Computed values

PBE0@PBE predicts that the (10-10) surface of 6H-ZnS (space group P63mc) (11.1 Å film) has a computed bandgap of 2.75 eV. When bulk ZnS (6H, P63mc) is measured, the band gap is 3.84 eV.
r2SCAN meta-GGA predicts that Nowotny–Juza lithium zinc phosphide has a volume per atom of 15.5 Å3/atom. In experiments on it, the volume is 16.08 Å³/atom (diffraction).
DFT (PBEsol) predicts that a neutral missing Co atom (site 1 of 2) in orthorhombic Co3NiSi8 (space group Cmmm) (supercell size: 24 atoms) has an average DOS within approximately ±0.4 eV of the Fermi level of 0.270 states/eV per atom.
r2SCAN meta-GGA predicts that a neutral Sn-on-Si antisite (next to 1 Si and 3 Sn) in SnSi2 (space group P3m1) (24-atom cell, Si-rich) (remark: doubtful: it includes the strain energy of another functional's geometry) has a formation energy E_f of -0.12 eV.
PBE+D3(BJ) gives a neutral H interstitial defect in trigonal Hf2Se3Te (space group P3m1) (supercell size: 24 atoms) a displacement d_max of the most displaced host atom of 0.153 Å.
DFT (PBE) gives a neutral missing Ge atom (site 2 of 2) in monoclinic Zr3Ge3N8 (space group C2) (supercell size: 28 atoms) a mean outward relaxation of the nearest neighbours around the defect of 0.234 Å and a displacement d_max of the most displaced host atom of 1.089 Å.
DFT (PBEsol) gives tetragonal tungsten disilicide(1 1 0) (space group I4/mmm) (film 4.5 angstroms in thickness) an average nearest-neighbor distance of 2.533 Å, a height difference between the highest and lowest nuclei in the film of 2.435 Å and a shortest interatomic distance of 2.533 Å.
MACE-MPA-0 (machine-learned potential) gives monoclinic Hf2TiSe3Te3 (space group Cm) (remark: doubtful: it includes the strain energy of another functional's geometry) a formation energy per atom of -1.03 eV atom⁻¹.
r2SCAN+D4 predicts that tetragonal KAg2AsO4(1 0 0) (space group I-42m) (film 11.8 angstroms in thickness) has an ionisation energy of 5.47 eV.
r2SCAN+D3(BJ) predicts that a neutral missing S atom (site 1 of 3) in trigonal Ti2ZrS6 (space group P-3m1) (supercell size: 36 atoms) (remark: doubtful: the moment doesn't fit the electron count, so bands are partly filled on this k-mesh) has a computed energy gap between occupied and unoccupied states of 0.000 eV.
SevenNet-0 (machine-learned potential) predicts that trigonal InGaPSb (space group P3m1) has a formation energy per atom of -0.13 eV atom⁻¹.
DFT-LDA gives the (010) surface of Al5P2As2Sb (space group Imm2) (4.0 Å film) a surface energy σ of 0.76 J/m^2.
PET-MAD-S 1.6 (machine-learned potential) gives a substitutional B impurity at the C site (site 2 of 2) in monoclinic Si3CGe2 (space group Cm) (1 of 6 replaced) a substitution energy E_sub of -0.72 eV.
PBE+D2 gives the (001) surface of Mg2Ag (space group I4/mmm) (20.2 Å film) an E_vac − EF of 3.27 eV.
DFT (PBEsol) predicts that orthorhombic HfZrTiN3(0 1 0) (space group Imm2) (film 6.7 angstroms in thickness) has an average nearest-neighbor distance of 2.141 Å, a height difference between the highest and lowest nuclei in the film of 4.597 Å and a shortest interatomic distance of 2.020 Å.
HSE06@PBE predicts that a substitutional Au impurity at the Sn site in orthorhombic BaSnZr2O6 (space group Pmm2) (1 of 4 replaced) has a computed width of the largest electronic gap close to EF of 2.218 eV, a computed energy gap between occupied and unoccupied states of 0.996 eV, a net spin magnetisation per cell of 1 μB and a max. atomic spin moment ms of 0.239 μB.
SevenNet-0 (machine-learned potential) predicts that B2NAs (space group R3m) (remark: doubtful: it relaxed to a cell whose proportions differ from the given one's by over 8%) has a volume per atom of 9.3 Å3/atom.
r2SCAN meta-GGA gives a neutral B interstitial in ZrNb3B8 (space group P6/mmm) (24-atom cell, from the pure elements) a formation energy E_f of 6.21 eV.
SevenNet-0 (machine-learned potential) predicts that RuPt3 (space group Imm2) has an alloy formation energy referenced to the P63/mmc phases of ruthenium and platinum of 76.21 meV/atom.
DFT (PBE) gives a substitutional Mn impurity at the Ni site in CuAl2-type Ta2Ni (1 of 8 replaced) an average DOS within approximately ±0.4 eV of the Fermi level of 0.923 states/eV per atom.
DFT (PBE) gives orthorhombic ScNb2VB4 (space group Amm2) (remark: without LO-TO splitting) a highest phonon wavenumber at q = 0 (without LO–TO splitting) of 774 cm^-1.
DFT (PBE) gives rhombohedral Mg2AsI(11-20) (space group R3m) (film 11.0 angstroms in thickness) an electron affinity of 3.66 eV.
HSEsol gives monoclinic GeSn2N4 (space group P21/m) a computed bandgap of 1.84 eV.
MACE-MPA-0 (machine-learned potential) predicts that Ca3CO (space group Pm-3m) has an aggregate compressional wave velocity VP of 5.941 km s⁻¹, a speed of sound (shear waves, polycrystal) of 3.657 km s⁻¹ and a ΘD (elastic) of 447.8 K.
MACE-MPA-0 (machine-learned potential) gives cubic Ge4Te3S (space group Pm-3m) a formation energy per atom of -0.09 eV atom⁻¹.
PET-OMat-S (machine-learned potential) predicts that hexagonal HfTiSbP(11-20) (space group P63mc) (film 7.5 angstroms in thickness) has a surface energy σ of 1.42 J/m^2.
DFT (PBE) predicts that orthorhombic IrNiSi2 (space group Pmm2) has a computed bandgap of 0.00 eV.
DFT (PBEsol) predicts that the (11-20) surface of CsNaCl2 (space group R-3m) (11.1 Å film) has a computed bandgap of 4.17 eV.
DFT (PBE) predicts that trigonal TiMoC(11-20) (space group P3m1) (film 4.5 angstroms in thickness) has an average nearest-neighbor distance of 2.039 Å, a height difference between the highest and lowest nuclei in the film of 2.995 Å and a shortest interatomic distance of 2.004 Å.
DFT (PBE) gives the (110) surface of HfZrO4 (space group I41/a) (3.5 Å film) a surface energy σ of 0.88 J/m^2.
LAK predicts that orthorhombic Co4HfZrGe4 (space group Cmmm) has an average DOS within approximately ±0.4 eV of the Fermi level of 0.506 states/eV per atom.
DFT (PBEsol) gives rutile germanium dioxide(1 1 0) (film 15.9 angstroms in thickness) an electron affinity of 6.74 eV.